DFT results

## monoclinic ordered Sn$_{0.5}$Si$_{1.5}$GeC (Pm, monoclinic), under biaxial strain of +0.8% in the (010) plane
SevenNet-0 (machine-learned potential) results
V/N: 16.7 Å3/atom

## monoclinic Ti$_3$VSi$_4$ (Pm, monoclinic)
PET-OMat-S (machine-learned potential) results
V/N: 14.5 Å3/atom

## TaSi4C5 (P3m1)
GFN1-xTB (tight binding) results
remark: without LO-TO splitting
highest phonon wavenumber at q = 0 (without LO–TO splitting): 792 cm^-1

## monoclinic ordered Sn$_{0.2}$Ge$_{0.4}$Si$_{0.4}$ (Cm, monoclinic), under biaxial strain of +0.5% in the (001) plane
DFT (PBE) results
calculated band-gap energy: 0.26 eV

## rock-salt lead telluride (Fm$\bar{3}$m, cubic)
SCAN results
calculated band-gap energy: 0.83 eV
measured: band gap = 0.31 eV (rock salt, 300 K)

## tetragonal ordered InP$_{0.5}$As$_{0.5}$ (P$\bar{4}$m2, tetragonal)
PBE+D3(BJ) results
lowest optical phonon frequency at Γ (imaginary shown as negative): 50.22 cm^-1

## hexagonal Pd$_3$Ni$_3$GeSi$_2$ (P$\bar{6}$, hexagonal)
r2SCAN meta-GGA results
D(E) averaged from about 0.2 eV below to about 0.2 eV above E$_F$: 0.249 states/eV per atom

## monoclinic ordered W$_{0.5}$Mo$_{0.5}$Se$_{0.75}$Te$_{1.25}$ (Pm, monoclinic)
PBE+D3(BJ) results
V/N: 23.0 Å3/atom

## orthorhombic Pt$_3$NiCu$_8$ (Pmmm, orthorhombic), uniaxial strain ε = +1.5% along [100]
DFT-LDA results
calculated band-gap energy: 0.00 eV

## FeV2O5 (Cmcm)
r2SCAN meta-GGA results
largest atomic spin magnetic moment: 3.720 μ_B

## orthorhombic AuCdSi$_8$ (Cmmm, orthorhombic)
PET-OMat-S (machine-learned potential) results
remark: doubtful: it relaxed to a cell whose proportions differ from the given one's by over 8%; without LO-TO splitting
highest phonon wavenumber at q = 0 (without LO–TO splitting): 420 cm^-1

## orthorhombic Ta$_2$HfC$_3$ (Immm, orthorhombic)
r2SCAN meta-GGA results
D(E) averaged from about 0.2 eV below to about 0.2 eV above E$_F$: 0.262 states/eV per atom

## In2AlSbAs2 (I-4m2), -3% biaxial strain in the (001) plane
DFT (PBE) results
ΔE vs. the undeformed cell: 12.76 meV per atom
half-trace of the in-plane stress tensor (compression negative): -2.387 GPa

## chromium tribromide, sheet
r2SCAN+rVV10 results
magnetic moment: 0.75 μB/atom

## trigonal Bi$_2$SbS$_3$ (P3m1, trigonal)
DFT-LDA results
heat of formation: -0.28 eV/atom

## Ge2BiInTe5 (R3m)
rev-vdW-DF2 results
calculated band-gap energy: 0.00 eV

## orthorhombic Pb$_2$SbNbO$_6$ (Amm2, orthorhombic)
DFT-LDA results
remark: doubtful: it includes the strain energy of another functional's geometry
heat of formation: -1.90 eV/atom

## MnLa$_2$Se$_2$Te$_2$, sheet
vdW-DF2 results
hole effective mass m$_h$* harmonically averaged over directions: 0.528 m₀
largest atomic spin magnetic moment: 4.620 μ_B

## Ba6In2NF (Fm-3m), -3.6% uniaxial strain along [001]
DFT (PBEsol) results
V/N: 32.9 Å3/atom

## monoclinic ZrNbRu$_2$Si$_2$ (Pm, monoclinic), ε = +2% along [100], all other strain components zero
DFT (PBE) results
D(E) averaged from about 0.4 eV below to about 0.4 eV above E$_F$: 0.660 states/eV per atom
ΔE vs. the undeformed cell: 5.689 meV per atom
axial stress under uniaxial loading (tensile positive): 6.076 GPa

## NbTi5C2N2 (C2), -2% biaxial strain in the (001) plane
GFN1-xTB (tight binding) results
V/N: 10.4 Å3/atom

## Cu2SiP2 (Pmmm), at 5 GPa
MACE-MPA-0 (machine-learned potential) results
remark: doubtful: it relaxed to a cell whose proportions differ from the given one's by over 8%
V/N: 14.5 Å3/atom

## ScTaO4 (P-1), +1% uniaxial strain along [100]
LAK results
calculated E$_g$^dir: 4.171 eV

## trigonal ordered Mg$_{0.25}$Zn$_{0.75}$O (P3m1, trigonal), ε = -3% along [0001], all other strain components zero
DFT (PBE) results
ΔE vs. the undeformed cell: 6.019 meV per atom
axial stress under uniaxial loading (tensile positive): -4.919 GPa

## cubic zirconia
r2SCAN meta-GGA results
calculated band-gap energy: 3.87 eV
measured: band gap = 5.8 eV (cubic fluorite, indirect)

## Cs2RbTaSe8 (I-42m)
DFT-LDA results
remark: without LO-TO splitting
highest phonon wavenumber at q = 0 (without LO–TO splitting): 292 cm^-1

## orthorhombic Mo$_2$Ti$_3$N$_5$ (Immm, orthorhombic)
PET-OMat-S (machine-learned potential) results
heat of formation: -1.15 eV/atom

## hexagonal ordered Sn$_{1.5}$Ge$_{1.5}$N$_4$ (P$\bar{6}$, hexagonal), (0001) biaxial strain, ε$_∥$ = -3%, ε$_⊥$ = 0
DFT (PBEsol) results
ΔE vs. the undeformed cell: 19.61 meV per atom
half-trace of the in-plane stress tensor (compression negative): -7.663 GPa

## Ta8Nb2C5 (C2/m)
revPBE results
D(E) averaged from about 0.4 eV below to about 0.4 eV above E$_F$: 0.308 states/eV per atom

## schreibersite (triiron phosphide), ε = +1% along [001], all other strain components zero
DFT (PBEsol) results
D(E) averaged from about 0.4 eV below to about 0.4 eV above E$_F$: 0.967 states/eV per atom
near-E$_F$ spin polarization: -23.69 %
largest atomic spin magnetic moment: 2.078 μ_B
ΔE vs. the undeformed cell: 1.211 meV per atom
axial stress under uniaxial loading (tensile positive): 3.400 GPa
measured: unstrained Fe3P (I-4): ordered moment = 2.12 μB (for Fe, neutron diffraction)

## rhombohedral CaPdF$_6$ (R$\bar{3}$, rhombohedral), under biaxial strain of -3% in the (0001) plane
DFT (PBEsol) results
V/N: 13.8 Å3/atom
measured: unstrained CaPdF6 (R-3): volume = 14.18 Å³/atom (diffraction)

## trigonal TlIn$_3$N$_4$ (P3m1, trigonal)
GFN1-xTB (tight binding) results
modulus of rigidity (Hill average): 25.90 GPa
VRH Young's modulus: 69.43 GPa
elastic stiffness coefficient c$_{11}$: 106.6 GPa
elastic stiffness coefficient c$_{12}$: 54.41 GPa
elastic stiffness coefficient c$_{13}$: 51.15 GPa
elastic stiffness coefficient c$_{33}$: 127.0 GPa